{"formula": "Hf2TaSn", "sg": "Cmcm", "xc": "GGA-PBEsol", "average volume per atom [Å³/atom]": 20.0}
{"formula": "PdSnF6", "sg": "R-3", "xc": "PET-MAD-S 1.6 (machine-learned potential)", "average volume per atom [Å³/atom]": 14.1}
{"formula": "CdI2-type HfS2", "xc": "DFT-LDA", "average volume per atom [Å³/atom]": 20.5}
{"formula": "tetragonal scheelite BiVO4", "experiment": "BiVO4 (Pbcn): volume 13.51 Å³/atom (diffraction)", "xc": "r²SCAN+rVV10", "average volume per atom [Å³/atom]": 12.6}
{"formula": "NaHF2", "sg": "Pnnm", "experiment": "NaHF2 (R-3m): volume 11.98 Å³/atom (diffraction)", "xc": "AM05", "average volume per atom [Å³/atom]": 11.6}
{"formula": "Hf4C3N", "sg": "Cmmm", "xc": "GGA-PBEsol", "average volume per atom [Å³/atom]": 12.0}
{"formula": "Hf3SSe5", "sg": "R3", "xc": "rVV10", "average volume per atom [Å³/atom]": 25.3}
{"formula": "SrSnS2", "sg": "R-3m", "xc": "vdW-DF2", "average volume per atom [Å³/atom]": 28.6}
{"formula": "La3Al", "sg": "Pm-3m", "xc": "mBEEF", "average volume per atom [Å³/atom]": 30.3}
{"formula": "Al6P2As3Sb", "sg": "P3m1", "xc": "GFN1-xTB (tight binding)", "average volume per atom [Å³/atom]": 22.0}
{"formula": "Hg2Pb5S4Se3", "sg": "R3m", "xc": "HSE", "average volume per atom [Å³/atom]": 26.3}
{"formula": "half-Heusler ZrRhBi", "case": "(001) plane strained biaxially by -2%", "xc": "GGA-PBEsol", "average volume per atom [Å³/atom]": 21.0}